r²SCAN predicts that MgBeO2 (Pna21) has a G-modulus of 81.2 GPa, an E of 209 GPa, a Poisson's ratio of 0.29, a mass density of 3.00 g/cm^3, a hydrostatic bulk modulus of 166 GPa and a universal anisotropy index (5G_V/G_R + K_V/K_R − 6) of 0.16.
r²SCAN predicts that tantalum phosphide (TaP) (P-6m2) has a G-modulus of 132 GPa, an E of 329 GPa, a Poisson's ratio of 0.24, a mass density of 11.1 g/cm^3, a hydrostatic bulk modulus of 206 GPa and a universal anisotropy index (5G_V/G_R + K_V/K_R − 6) of 0.79. Experimentally, TaP (I41md) has a bulk modulus of 225 GPa (synchrotron XRD in a diamond anvil cell). Experimentally, TaP (tetragonal, I41md) has a density of 11.15 g/cm³.